First-principles data

DFT (PBE) predicts that ordered Ge₀.₃Si₀.₇ [Imm2] (under biaxial strain of +3% in the (001) plane) has a volume per atom of 22 Å3/atom.
MACE-MPA-0 (machine-learned potential) predicts that Ti2CN [Pmmm] (Pmmm order) has an E_form of -1.4 eV per atom.
Experiment gives Pt (Fm-3m) a shear modulus of 63.12 GPa (298 K, quasi-isotropic), a Young's modulus of 168 GPa (293 K), a C11 of 347 GPa (cubic, single crystal, 298 K) and a C12 of 250.7 GPa (fcc, 298 K). DFT (PBE) gives Pt [Fm-3m] a DOS within ~0.2 eV of EF of 1.896 states/eV per atom, a mean Fermi velocity ⟨vF⟩ of 4.063 10⁵ m/s, a modulus of rigidity (Hill average) of 54.36 GPa, a Hill-averaged Young's modulus of 152.1 GPa, a C11 of 306.6 GPa and a C12 of 221.0 GPa.
DFT (PBE) predicts that Pb₃CuZr₅ [P6₃/mcm] (under biaxial strain of +1% in the (0001) plane) has a DOS within ~0.4 eV of EF of 0.793 states/eV per atom, a ΔE vs. the undeformed cell of 3.210 meV per atom and a mean in-plane stress σ∥ (positive = tensile) of 2.217 GPa.
Experiment gives GaP (P63mc) a = 3.839, c = 6.34 Å (nanostructure, powder X-ray diffraction). Experiment gives GaP (zinc blende, F-43m) a density of 4.1 g/cm³ (direct measurement). DFT (PBEsol) gives wurtzite GaP [P63mc] a lattice constant a of 3.831 angstrom, a lattice constant c of 6.314 angstrom, a crystal density of 4.167 g cm⁻³, a nearest-neighbor distance averaged over all atoms of 2.351 angstrom, a shortest P–X distance (X in the first shell) of 2.351 angstrom and a maximum distance from P to its first-shell neighbors of 2.361 angstrom.
Experiment gives unstrained Fe0.75Co0.25 (alloy, Im-3m) a saturation moment per atom of 2.45 μB (magnetization). DFT (PBE) predicts that Fe3Co [R-3m] (+1% uniaxial strain along [11-20], other dimensions held) (remark: doubtful) has a net magnetic moment μ of 1.4 μB per atom.
DFT (PBE) predicts that Ni₃Co₃FeMn [P4̄m2] has a DOS within ~0.2 eV of EF of 1.091 states/eV per atom, a spin polarization near EF of -24.56 % and a largest local spin magnetic moment μ_spin of 2.896 μB.
GFN1-xTB (tight binding) predicts that ordered Si₀.₅Ge₀.₅ [Cm] (under biaxial strain of -1% in the (010) plane) has a ΔE vs. the undeformed cell of 2.188 meV per atom and a mean in-plane stress σ∥ (positive = tensile) of -1.524 GPa.
r2SCAN meta-GGA gives NbHfN₂ [C2/m] (-1.2% strain applied along the [100] axis) a DOS within ~0.2 eV of EF of 0.323 states/eV per atom.
When Ni (Fm-3m) is measured, the volume is 10.94 Å³/atom (293 K, diffraction). DFT (PBEsol) gives fcc nickel a volume per atom of 10 Å3/atom.
optB88-vdW gives La7Ni3 [P63mc] (+4.5% shear strain between [11-20] and [0001]) a DOS within ~0.4 eV of EF of 1.087 states/eV per atom.
DFT-LDA gives zinc silicon nitride (ZnSiN₂) [R3̄m] a calculated energy band gap of 2.5 eV.
DFT (PBEsol) predicts that B3AlP4 [P-4m2] has an E_form of -0.3 eV per atom.
PET-OMAD-S+D3(BJ) (machine-learned potential) predicts that ruthenium tetraoxide (RuO₄) [C2/c] (+1.6% strain applied along the [001] axis) has a ΔE vs. the undeformed cell of 0.296 meV per atom and a tension-positive uniaxial stress of 0.340 GPa.
MACE-MPA-0 (machine-learned potential) gives Cs2AgGaF6 [Fm-3m] a lowest zone-centre optic mode frequency (negative when imaginary) of 65.42 cm-1.
PBE+D3(BJ) gives ordered In₀.₅Ga₀.₅AlO₃ [Cm] a calculated energy band gap of 2.1 eV.